We ran PBE+U on double perovskite Ba2CoMoO6 (under 4.5 GPa pressure) and found that its net spin moment is 0.30 μB per atom.

We ran DFT-PBEsol on orthorhombic SnSi<sub>5</sub>Ge<sub>6</sub> [Pmm2] (-1.5% axial strain in the [100] direction) and found that its strain energy is 2.205 meV/atom and its axial stress under uniaxial loading (tensile positive) is -2.078 GPa.

We ran DFT-PBE on orthorhombic Ba<sub>2</sub>MgFe<sub>4</sub>Sn<sub>4</sub> [Cmcm] and found that its volume is 24.2 Å³ per atom.

We ran DFT-PBE on TiPt3Si4 [Pm] (at 6 GPa) and found that its longest Pt bond length in the first coordination shell is 3.009 Å and its ΔV/V<sub>0</sub> is -3.533 %.

When trigonal MgCd<sub>5</sub>S<sub>6</sub> [P31m] (+3% axial strain in the [0001] direction) is calculated with PET-OMat-S (machine-learned potential), the strain energy is 4.438 meV/atom and the axial stress under uniaxial loading (tensile positive) is 1.923 GPa.

Experimentally, LaSi (Pnma) at ambient pressure has a volume of 25.16 Å³/atom (diffraction). We ran PET-OMat-S (machine-learned potential) on FeB-type lanthanum monosilicide (2 GPa) and found that its volume is 24.9 Å³ per atom.

We ran DFT-PBEsol on trigonal CdZnSe<sub>2</sub> [P3m1] and found that its lowest zone-centre optic mode frequency (negative when imaginary) is 38.91 cm⁻¹.

We ran PBE+D3(BJ) on monoclinic W<sub>3</sub>NbS<sub>4</sub>Te<sub>4</sub> [Pm] (biaxially strained by -1.2% in the (010) plane) and found that its electronic density of states near the Fermi level (within about 0.4 eV) is 0.340 states/eV per atom, its strain energy is 1.823 meV/atom and its half-trace of the in-plane stress tensor (compression negative) is -1.283 GPa.

When monoclinic CuGaW<sub>2</sub>O<sub>8</sub> [C2/c] is calculated with DFT-PBEsol, the computed band-gap energy is 0.79 eV.

When cubic cesium antimonide (+1.2% axial strain in the [110] direction) is calculated with GLLB-SC, the CBM effective mass is 0.45 mₑ.

We ran GW (G0W0@PBE) on cubic perovskite cesium calcium chloride [Pm-3m] (biaxially strained by +1.5% in the (110) plane) and found that its computed band-gap energy is 7.74 eV.

We ran MACE-MPA-0 (machine-learned potential) on monoclinic Ag<sub>7</sub>CuNi<sub>4</sub>Sn<sub>4</sub> [Pm] (+2% biaxial strain parallel to (010), zero out-of-plane strain) and found that its strain energy is 6.379 meV/atom and its half-trace of the in-plane stress tensor (compression negative) is 2.841 GPa.

When orthorhombic HfZr<sub>2</sub>TiO<sub>8</sub> [C222] (C222 site ordering, fraction of unlike pairs = 100%) is calculated with WC, the computed band-gap energy is 2.99 eV.

We ran DFT (LDA) on monoclinic HfPtS<sub>4</sub> [P2/m] (-4.5% strain along [001], no Poisson relaxation) (remark: doubtful) and found that its CBM effective mass is 0.39 mₑ.

When tetragonal KInClBr [P4mm] is calculated with DFT-PBEsol, the CBM effective mass is 0.33 mₑ.

When monoclinic InGa<sub>3</sub>Al<sub>3</sub>As<sub>7</sub> [Cm] (keeping the InGa<sub>3</sub>Al<sub>3</sub>P<sub>7</sub> lattice) is calculated with rSCAN, the directionally averaged hole effective mass (harmonic mean) is 0.243 mₑ.

When D03 TaW<sub>3</sub> is calculated with EAM (force field), the volume is 16.3 Å³ per atom.

In experiments on unstrained FeNi (P4/mmm), the volume is 11.49 Å³/atom (diffraction). We ran AM05 on L10 FeNi [P4/mmm] (biaxially strained by +2% in the (001) plane) and found that its volume is 10.9 Å³ per atom.

In experiments on Si3N4 (amorphous), the band gap is 5.0 eV (approximate value). When β-silicon nitride (initial structure: P63/m) is calculated with DFT-PBEsol, the computed band-gap energy is 4.17 eV.

We ran HSE06@PBE on orthorhombic GeSiO<sub>4</sub> [Fmmm] and found that its computed direct gap E<sub>g</sub>,dir is 5.814 eV.

When monoclinic Y<sub>2</sub>Sc<sub>2</sub>AlN<sub>5</sub> [Cm] is calculated with PET-OMat-S (machine-learned potential), the lowest zone-centre optic mode frequency (negative when imaginary) is -245.4 cm⁻¹.

We ran DFT (LDA) on NiAs-type MoN [P63/mmc] and found that its electronic density of states near the Fermi level (within about 0.2 eV) is 0.457 states/eV per atom and its average band velocity magnitude at E<sub>F</sub> is 7.197 10⁵ m/s.

We ran GFN1-xTB (tight binding) on orthorhombic B<sub>4</sub>N<sub>3</sub>P [Pmm2] (+3.6% axial strain in the [010] direction) and found that its volume is 7.5 Å³ per atom.

We ran HSE06@PBE on a sheet of bismuth telluride and found that its computed direct gap E<sub>g</sub>,dir is 1.592 eV.